{"formula": "tetragonal Cs₂Te₂₆Zn₂₅", "sg": "P-4m2", "xc": "r²SCAN+rVV10", "ρ [g/cc]": 5.66, "E_hull (compound itself excluded from the hull) [meV per atom]": 29, "cohesive energy Ec [eV atom⁻¹]": 2.61}
{"formula": "cubic Mg₃O₆W", "sg": "Ia-3", "case": "ion: O, by: vacancy, directions: 1", "xc": "a search for hops corrected in HSE06 (with a learned potential, which alone relaxed some or all structures)", "HSE06 hybrid-functional diffusion barrier of oxygen vacancies along the easiest route [eV]": 1.06}
{"formula": "trigonal Li₂Ni₄O₅", "sg": "P-3m1", "xc": "r²SCAN+U+rVV10", "B0 [GPa]": 173}
{"formula": "triclinic C₈KNa₇O₁₆", "sg": "P1", "xc": "r²SCAN+rVV10", "volume per atom [Å^3/atom]": 11.8}
{"formula": "hexagonal B₁₁Ti₆Tl", "sg": "P-6m2", "xc": "DFT-r2SCAN", "volume per atom [Å^3/atom]": 9.6}
{"formula": "(011)-oriented orthorhombic BCu₃S₃ surface", "sg": "Pnma", "xc": "r²SCAN+rVV10", "remark": "perhaps lowered by a distortion", "γ_surf [J m⁻²]": 0.45}
{"formula": "MoZn4In8Sn3Sb15Te", "sg": "Pm", "case": "(010) surface", "xc": "r²SCAN+rVV10", "γ_surf [J m⁻²]": 0.60}
{"formula": "Li2MgZr2N4", "sg": "R-3m", "xc": "DFT-r2SCAN", "shear modulus [GPa]": 125, "modulus of elasticity [GPa]": 299}
{"formula": "trigonal Cs₃Sc₂Te₄", "sg": "P-3m1", "xc": "r²SCAN+rVV10", "ΔEf [eV atom⁻¹]": -1.30}
{"formula": "hexagonal In₃LaO₉Y₂", "sg": "P6₃", "xc": "DFT-HSE06", "ΔEf [eV atom⁻¹]": -2.65}
{"formula": "PbZn2O4", "sg": "Cmmm", "xc": "DFT-HSE06", "theoretical min. direct gap [eV]": 1.46}
{"formula": "AgZn2IrO4", "sg": "P-3m1", "xc": "DFT-r2SCAN", "theoretical Eg [eV]": 0.11}
{"formula": "orthorhombic O₅TiW", "sg": "Pnma", "xc": "r²SCANh", "theoretical Eg [eV]": 3.60}
{"formula": "Ca3Ru2O7", "sg": "Cmc21", "case": "(100) surface", "xc": "DFT-r2SCAN", "remark": "on (100), with the saddle 0.95 eV below the gas", "activation barrier Ea for dissociative adsorption of H₂O(g) calculated with the r2SCAN functional [eV]": 0.00}
{"formula": "β-SiZr", "xc": "DFT-r2SCAN", "volume per atom [Å^3/atom]": 17.6, "expt.": "volume = 17.49 Å³/atom (diffraction)"}
{"formula": "CuAlTe2", "sg": "Pmc21", "xc": "DFT-HSE06", "theoretical min. direct gap [eV]": 1.71, "expt.": "CuAlTe2 (I-42d): band gap = 2.06 eV"}
{"formula": "AgZn6Al17O32", "sg": "P-4m2", "xc": "DFT-r2SCAN", "volume per atom [Å^3/atom]": 9.5}
{"formula": "orthorhombic In₂S₃", "sg": "Pbcn", "xc": "DFT-PBEsol", "magnetic moment [μ_B/atom]": 0.00}
{"formula": "tetragonal Be₂MnP₂", "sg": "P4₂/nmc", "xc": "DFT-r2SCAN", "B0 [GPa]": 78}
{"formula": "Ti3P-type Nb3Si", "sg": "P42/n", "case": "(130) surface", "xc": "DFT-r2SCAN", "workfunction [eV]": 3.89}
{"formula": "monoclinic In₅Se", "sg": "C2/m", "xc": "DFT-r2SCAN", "shear modulus [GPa]": 13, "modulus of elasticity [GPa]": 35}
{"formula": "cubic Ba₁₃O₁₆Ra₃", "sg": "Im-3m", "xc": "DFT-HSE06", "theoretical min. direct gap [eV]": 3.17, "theoretical Eg (with SOC) [eV]": 2.96}
{"formula": "monoclinic As₄CoFe₃Mn", "sg": "Cm", "xc": "DFT-r2SCAN", "ΔEf [eV atom⁻¹]": -0.11}
{"formula": "(112)-oriented tetragonal Al₂AsP surface", "sg": "P-4m2", "xc": "DFT-r2SCAN", "γ_surf [J m⁻²]": 0.94}
{"formula": "orthorhombic La₂Se₃", "sg": "Pnma", "xc": "r²SCAN+rVV10", "ρ [g/cc]": 6.10, "E_hull (compound itself excluded from the hull) [meV per atom]": -68, "cohesive energy Ec [eV atom⁻¹]": 5.67, "expt.": "La2Se3 (I-43d): cohesive energy = 5.11 eV per atom (heats of formation); La2Se3 (cubic, I-43d): density = 6.15 g/cm³"}
{"formula": "orthorhombic LaO₈SrY₄", "sg": "Pmn2₁", "xc": "DFT-r2SCAN", "magnetic moment [μ_B/atom]": 0.00}
{"formula": "rhombohedral C₂TiV₂Zn", "sg": "R-3m", "xc": "DFT-r2SCAN", "B0 [GPa]": 181}
{"formula": "rhombohedral Bi₇Se₁₁", "sg": "R-3m", "xc": "r²SCAN+rVV10", "ρ [g/cc]": 7.40, "E_hull (compound itself excluded from the hull) [meV per atom]": 40, "cohesive energy Ec [eV atom⁻¹]": 3.03, "electronic density of states at the Fermi level N(EF) [per eV per atom]": 0.25}
{"formula": "cubic Ga₁₇Os₆Sc₆", "sg": "Fm-3m", "xc": "DFT-r2SCAN", "magnetic moment [μ_B/atom]": 0.00}
{"formula": "Nb4BS4", "sg": "I4/mcm", "case": "(100) surface", "xc": "DFT-r2SCAN", "γ_surf [J m⁻²]": 0.01}
{"formula": "orthorhombic As₄TeY₅", "sg": "Immm", "xc": "r²SCAN+rVV10", "ΔEf [eV atom⁻¹]": -1.81}
{"formula": "orthorhombic N₃Ti₂V", "sg": "Immm", "xc": "DFT-r2SCAN", "shear modulus [GPa]": 187, "modulus of elasticity [GPa]": 459}